orthorhombic MgCd<sub>5</sub>Te<sub>6</sub> in No. 21 | DFT-r2SCAN | volume per atom: 35 Å^3/atom
monoclinic AuAl in No. 11, [001] axis strained uniaxially by +0.5% | DFT-HSE06 | volume per atom: 17 Å^3/atom
cubic Co<sub>4</sub>CuIn in No. 216 | DFT (LDA) (remark: doubtful) | volume per atom: 12 Å^3/atom
cubic Ge<sub>3</sub>P<sub>4</sub> in No. 215 | revTPSS | volume per atom: 20 Å^3/atom
GeS2 in P42/nmc, at 4 GPa | PET-MAD-S 1.6+D3(BJ) (machine-learned potential) | volume per atom: 20 Å^3/atom; vs measured: GeS2 (I-42d) at ambient pressure: volume = 22.88 Å³/atom (diffraction)
Ag2CuS2 in P21/c, at 8 GPa | DFT-PBEsol | volume per atom: 15 Å^3/atom
rhombohedral CsI<sub>3</sub> in No. 166 | DFT-r2SCAN | volume per atom: 76 Å^3/atom; vs measured: CsI3 (Pnma): volume = 47.45 Å³/atom (diffraction)
cubic CuGaC<sub>4</sub>N<sub>4</sub> in No. 215 | MACE-MPA-0 (machine-learned potential) | volume per atom: 20 Å^3/atom
monoclinic Sr<sub>2</sub>WTiO<sub>6</sub> in No. 12 | DFT (LDA) | volume per atom: 12 Å^3/atom
monoclinic C<sub>10</sub>H<sub>8</sub>N<sub>2</sub>S<sub>2</sub> in No. 14 | rVV10 | volume per atom: 11 Å^3/atom; vs measured: volume = 10.94 Å³/atom (153 K, diffraction)
La3Cu2Zn4 in C2/m | DFT-r2SCAN | volume per atom: 22 Å^3/atom
C8H16N2O8S2 in P-1, -1% uniaxial strain along [001] | HSE06+D3 | volume per atom: 9 Å^3/atom; vs measured: unstrained C8H16N2O8S2 (P-1): volume = 9.32 Å³/atom (295 K, diffraction)
orthorhombic Pb<sub>2</sub>Mg<sub>6</sub>Se<sub>4</sub>Te<sub>3</sub>S in No. 42, (001) plane strained biaxially by -2% | DFT-HSE06 | volume per atom: 31 Å^3/atom
monoclinic Co<sub>4</sub>PdNi in No. 8 | DFT-PBEsol | volume per atom: 11 Å^3/atom
trigonal Sn<sub>3</sub>Pt<sub>2</sub>Se<sub>10</sub> in No. 164, (0001) plane strained biaxially by -2% | r2SCAN+D3(BJ) | volume per atom: 24 Å^3/atom
cubic Ag<sub>12</sub>In<sub>3</sub>Au in No. 229 | DFT-PBEsol | volume per atom: 17 Å^3/atom
PtGe6S2Se5 in C2/m | DFT-PBEsol | volume per atom: 21 Å^3/atom
Li10SiP2Se12 in P42mc, -0.5% uniaxial strain along [100] | DFT-HSE06 | volume per atom: 22 Å^3/atom
TiTa3C2 in C2/m | DFT-r2SCAN | volume per atom: 14 Å^3/atom
monoclinic In<sub>6</sub>CN<sub>2</sub> in No. 12 | DFT-PBEsol | volume per atom: 17 Å^3/atom
orthorhombic Pb<sub>2</sub>FeTaO<sub>6</sub> in No. 25 | MACE-MPA-0 (machine-learned potential) (remark: not the ground state) | volume per atom: 14 Å^3/atom
rhombohedral FeSnPb<sub>2</sub>O<sub>6</sub> in No. 146 | r2SCAN+rVV10 | volume per atom: 15 Å^3/atom
trigonal Co<sub>2</sub>NiAg<sub>3</sub> in No. 156 | EAM (force field) | volume per atom: 14 Å^3/atom
zhangpeishanite (BaFCl) | DFT-PBEsol | volume per atom: 23 Å^3/atom; vs measured: volume = 23.56 Å³/atom (diffraction)